Simulation summary

SrCaO2 [R-3m], -1% biaxial strain in the (0001) plane by TASK -> conduction-band effective mass 0.56 m_e
rhombohedral NbAg3S3Se [R3m] by DFT-PBEsol -> V/N 26.5 Å3/atom
tetragonal RhPt2Fe [I-4m2] by v2-sregTM -> DOS near E_F (about ±0.2 eV) 1.159 states/eV per atom, mean carrier speed at the Fermi energy 2.743 10⁵ m/s, spin polarisation of the electronic states near the Fermi level 4.34 %, maximum local spin moment 3.102 μB
monoclinic MoAs2 (molybdenum diarsenide) [C2/m], under biaxial strain of +2% in the (010) plane, other dimensions fixed by DFT (r2SCAN) -> DOS near E_F (about ±0.2 eV) 0.350 states/eV per atom, strain-induced change in total energy 15.18 meV per atom, avg. in-plane stress (+ = tension) 6.901 GPa
tetragonal Li3PO4 (lithium phosphate) [I-42m] by r²SCANh -> calculated min. direct gap 8.483 eV [observed: Li3PO4 (Pnma): optical gap = 8.16 eV (single crystal, 293 K, optical absorption edge at K = 100 cm-1)]
Sr2HfPbO6 [R3] by SevenNet-0 (machine-learned potential) -> Voigt–Reuss–Hill shear modulus 56.66 GPa, VRH-averaged elastic modulus E 146.7 GPa, elastic modulus C11 224.1 GPa, elastic modulus C12 103.1 GPa, elastic modulus C13 75.62 GPa, elastic modulus C33 147.4 GPa
La3Al15Ge5O37 [Cc] by MACE-MPA-0 (machine-learned potential) -> Voigt–Reuss–Hill shear modulus 52.20 GPa, VRH-averaged elastic modulus E 136.8 GPa, Poisson's ratio ν_H in the Hill approximation 0.310, polycrystalline longitudinal elastic wave velocity v_l 6.420 km s⁻¹, aggregate shear-wave velocity V_S 3.366 km s⁻¹, Debye temperature (elastic) 509.1 K
cubic Tl3Er [Pm-3m] by MACE-MPA-0 (machine-learned potential) -> V/N 27.0 Å3/atom [observed: volume = 25.32 Å³/atom (diffraction)]
trigonal Ba3OS2 [P-3m1], P-3m1 ordering, 17% unlike pairs by hybrid DFT (HSE06) -> density 4.781 g/cm3, ⟨d_NN⟩ 3.037 Å, a-axis lattice constant 4.308 Å, c lattice constant 21.27 Å
rhombohedral BiSc2Se [R3m] by MS1 -> E_f -1.14 eV atom⁻¹
cubic TiO (titanium monoxide) [F-43m] by MACE-MPA-0 (machine-learned potential) (remark: doubtful: the cell is unstable against strain in DFT) -> Voigt–Reuss–Hill shear modulus 49.28 GPa, VRH-averaged elastic modulus E 136.9 GPa, Poisson's ratio ν_H in the Hill approximation 0.389, polycrystalline longitudinal elastic wave velocity v_l 7.763 km s⁻¹, aggregate shear-wave velocity V_S 3.309 km s⁻¹, Debye temperature (elastic) 489.4 K [observed: TiO (cubic, Fm-3m): Debye temperature = 612 K]
cubic CuNi [Pm-3m], cell parameters taken from IrCu by optB88-vdW -> magnetic moment 0.11 μB/atom